First-principles data

## PdAu2Zn (space group I-4m2, tetragonal)
r2SCAN results
resistivity at 300 K: 5.1 μΩ cm

## indium monophosphide (space group P-6m2, hexagonal)
TPSS results
volume: 21.7 Å³ per atom
experiment: InP (F-43m): volume = 25.41 Å³/atom (diffraction)

## TaRh2Zn (space group I4/mmm, tetragonal)
r2SCAN+D3(BJ)+SOC results
calculated band gap: 0.00 eV

## wurtzite cadmium monosulfide, pressurized to 1.5 GPa
PET-OMat-S (machine-learned potential) results
volume: 25.5 Å³ per atom
experiment: CdS (P63mc) at ambient pressure: volume = 25.12 Å³/atom (diffraction)

## MgCu2SiS2Te2 (space group C2)
PBEsol results
bulk modulus: 67 GPa

## Cs2SrCdBr6 (space group Fm-3m, cubic)
HSE06 results
calculated band gap: 4.26 eV

## Cs4KCuO2Se (space group P4/mmm, tetragonal)
PBEsol results
shear modulus (Hill average): 8.08 GPa
Young's modulus (Hill average): 21.61 GPa
elastic constant C11: 38.63 GPa
elastic constant C12: 9.99 GPa
elastic constant C13: 13.49 GPa

## stannic selenide (space group I4/mmm, tetragonal)
HSE06 results
remark: doubtful
density of states within about 0.2 eV of the Fermi level: 0.480 states/eV per atom

## PtCu (space group Pm-3m)
SCAN results
volume: 13.0 Å³ per atom

## CaZnO2 (space group Cmcm, orthorhombic)
PBEsol results
volume: 12.2 Å³ per atom

## MgPbSi2Sb4 (space group I-4, tetragonal), lattice fixed to that of MgCdSi2Sb4
LDA results
calculated band gap: 0.00 eV

## VFeRhPt (space group Pmmm, orthorhombic), uniaxially strained by -0.5% along [001]
PBEsol results
remark: doubtful
volume: 13.1 Å³ per atom

## CdHg6S7 (space group R3m)
PBEsol results
remark: without LO-TO splitting
highest zone-center phonon frequency: 287 cm⁻¹

## Mg2CdZnO4 (space group R3m)
PET-OMAD-S (machine-learned potential) results
lowest optical phonon at the zone centre (negative if imaginary): 96.55 cm⁻¹
mean lattice thermal conductivity at 300 K: 5.045 W/(m K)
lattice thermal conductivity across the c axis at 300 K: 6.052 W/(m K)
lattice thermal conductivity along the c axis at 300 K: 3.032 W/(m K)
mean lattice thermal conductivity at 300 K with a single isotope of each element: 5.114 W/(m K)

## Sr5MgS6 (space group C2/m, monoclinic), uniaxially strained by +1.2% along [010]
PBEsol results
volume: 25.2 Å³ per atom

## MgZn2Se3 (space group I-4m2, tetragonal)
optPBE-vdW results
remark: without LO-TO splitting
highest zone-center phonon frequency: 311 cm⁻¹